Computed values

- InBi (space group P4/nmm, no. 129): r2SCAN meta-GGA (remark: doubtful: it relaxed to a cell whose proportions differ from the given one's by over 8%) volume 31.7 Å³/atom [lab value: volume = 29.88 Å³/atom (diffraction)]
- beta′-MoO₃, +2% biaxial strain in the (001) plane, other dimensions held: HSE06 hybrid DFT calculated smallest direct gap 2.310 eV [lab value: MoO3 (orthorhombic alpha-MoO3, Pnma): smallest direct gap = 3.2 eV (nanostructure, diffuse reflectance spectroscopy)]
- AuCoO2 (space group R-3m): optB88-vdW formation energy -0.95 eV/atom
- Nb₄MoC₂N₃ (space group P6̄m2, no. 187): HSEsol density of states within about 0.2 eV of the Fermi level 0.281 states/eV per atom
- Ti₂Mo (space group I4/mmm, no. 139): PET-OMat-S (machine-learned potential) (remark: without LO-TO splitting) highest zone-center phonon 273 cm-1
- Sc₂S₃ (space group R3̄c, no. 167): r2SCAN meta-GGA (remark: without LO-TO splitting) highest zone-center phonon 349 cm-1
- NiGe (space group P4/nmm), -4.5% biaxial strain in the (110) plane: DFT (PBEsol) calculated band gap 0.00 eV
- ScLaYAg (space group P4mm): HSE06 hybrid DFT (remark: doubtful: it includes the strain energy of another functional's geometry) formation energy -0.06 eV/atom